{"formula": "KNaI2", "sg": "R-3m", "case": "+1.5% biaxial strain in the (0001) plane", "xc": "GW (G0W0@PBE)", "computed minimum direct energy gap [eV]": 5.833}
{"formula": "CaFCl", "sg": "P4/nmm, No. 129", "xc": "PBEsol0", "computed minimum direct energy gap [eV]": 7.802}
{"formula": "ZnSiO3", "sg": "R32, No. 155", "case": "+2% (0001) biaxial strain", "xc": "HSE06@PBE", "computed minimum direct energy gap [eV]": 5.397}
{"formula": "InGa2N3", "sg": "P3m1, No. 156", "xc": "RPBE", "computed minimum direct energy gap [eV]": 0.283}
{"formula": "Ag2S", "sg": "Cmcm, No. 63", "case": "-0.8% (001) biaxial strain", "observed": "unstrained Ag2S (α, acanthite, P21/c): band gap = 0.9 eV (300 K, direct)", "xc": "PW91", "remark": "doubtful: it relaxed to a cell whose proportions differ from the given one's by over 8%", "computed minimum direct energy gap [eV]": 1.004}
{"formula": "In2AlGaP4", "sg": "Pm, No. 6", "xc": "HSE06@PBE", "computed minimum direct energy gap [eV]": 1.665}
{"formula": "W3MoS5Se3", "sg": "Pm, No. 6", "case": "at 8 GPa", "xc": "GW (G0W0@PBE)", "computed minimum direct energy gap [eV]": 1.421}
{"formula": "RbLaAsCl", "sg": "R3m, No. 160", "case": "+1% (0001) biaxial strain", "xc": "PBEsol", "computed minimum direct energy gap [eV]": 1.761}
{"formula": "Hf2ZrS6", "sg": "P-3m1, No. 164", "xc": "PBE+D3(BJ)", "computed minimum direct energy gap [eV]": 1.430}
{"formula": "diamond (C)", "observed": "smallest direct gap = 7.4 eV (diamond, single crystal, 300 K, type IIa, optical)", "xc": "HSE06", "computed minimum direct energy gap [eV]": 6.983}
{"formula": "cubic CdIn2S4", "observed": "smallest direct gap = 2.62 eV (300 K, absorption)", "xc": "PBE", "computed minimum direct energy gap [eV]": 1.456}
{"formula": "YInN2", "sg": "R-3m, No. 166", "case": "lattice parameters set to ScInN2 values", "xc": "PBE", "computed minimum direct energy gap [eV]": 2.837}
{"formula": "Sr2CaGa3Sn3H3", "sg": "R3, No. 146", "case": "lattice parameters set to Sr2CaGa3Ge3H3 values", "xc": "r²SCAN", "computed minimum direct energy gap [eV]": 0.455}
{"formula": "Cs2LiInCl6", "sg": "P4/mmm", "case": "+1.2% uniaxial strain along [110]", "xc": "HSE06@PBE", "computed minimum direct energy gap [eV]": 2.495}
{"formula": "AgHF2", "sg": "R-3m, No. 166", "case": "lattice parameters set to NaHF2 values", "xc": "r²SCAN", "computed minimum direct energy gap [eV]": 1.752}
{"formula": "CsLaTe2", "sg": "R-3m", "xc": "HSE06@PBE", "computed minimum direct energy gap [eV]": 2.699}
{"formula": "Nb2MnCoSb2", "sg": "R3m", "case": "-1.5% uniaxial strain along [11-20]", "xc": "PBE", "computed minimum direct energy gap [eV]": 0.248}
{"formula": "SiGe", "sg": "Cc", "xc": "PBEsol", "computed minimum direct energy gap [eV]": 0.536}
{"formula": "Al2TaNbS8", "sg": "C2, No. 5", "case": "(001) in-plane biaxial strain of +3%, no out-of-plane cell relaxation", "xc": "RPBE", "computed minimum direct energy gap [eV]": 1.486}
{"formula": "LiSbSeTe", "sg": "P3m1", "xc": "PBE0", "computed minimum direct energy gap [eV]": 1.991}
{"formula": "ordered InP0.5As0.5", "sg": "P3m1, No. 156", "case": "+2% (0001) biaxial strain", "xc": "AM05", "remark": "doubtful: the gap is so narrow that the bands may be crossed or inverted", "computed minimum direct energy gap [eV]": 0.101}
{"formula": "In2GaAlO6", "sg": "R3", "xc": "GW (G0W0@PBE)", "computed minimum direct energy gap [eV]": 3.430}
{"formula": "GeSi3O8", "sg": "Immm", "case": "+2.25% biaxial strain in the (001) plane, other dimensions held", "xc": "HSE06@PBE", "computed minimum direct energy gap [eV]": 5.252}
{"formula": "YScAl2N4", "sg": "Pmm2, No. 25", "xc": "HSE06", "computed minimum direct energy gap [eV]": 2.039}
{"formula": "InS", "sg": "P63/mmc, No. 194", "observed": "InS (orthorhombic, Pnnm): smallest direct gap = 2.58 eV (single crystal, 10 K, optical absorption)", "xc": "PBE+D3", "computed minimum direct energy gap [eV]": 0.750}
{"formula": "calcite LuBO3", "case": "-2% (0001) biaxial strain", "xc": "PBE+D3(BJ)", "computed minimum direct energy gap [eV]": 5.452}
{"formula": "cubic LaAlO3", "sg": "Pm-3m, No. 221", "case": "uniaxially strained by -1.5% along [110]", "observed": "unstrained LaAlO3 (R-3c): band gap = 5.6 eV (single crystal, optical measurement)", "xc": "PBE+D3(BJ)", "computed minimum direct energy gap [eV]": 3.333}
{"formula": "Cd2SnGeO6", "sg": "R3, No. 146", "case": "lattice parameters set to Zn2SnGeO6 values", "xc": "HSE06", "computed minimum direct energy gap [eV]": 3.630}
{"formula": "Sc3Si2N3O4", "sg": "I-4m2, No. 119", "xc": "SCAN", "computed minimum direct energy gap [eV]": 2.602}
{"formula": "ordered Sc0.5Al0.5N", "sg": "P4/mmm, No. 123", "case": "+1.2% (100) biaxial strain", "xc": "HSE06", "computed minimum direct energy gap [eV]": 1.791}
{"formula": "Pb2ZrSnO6", "sg": "P4mm", "xc": "HSE06", "computed minimum direct energy gap [eV]": 3.884}
{"formula": "K2Hg3Ge2Se8", "sg": "C2, No. 5", "xc": "PBE+D3(BJ)", "computed minimum direct energy gap [eV]": 1.429}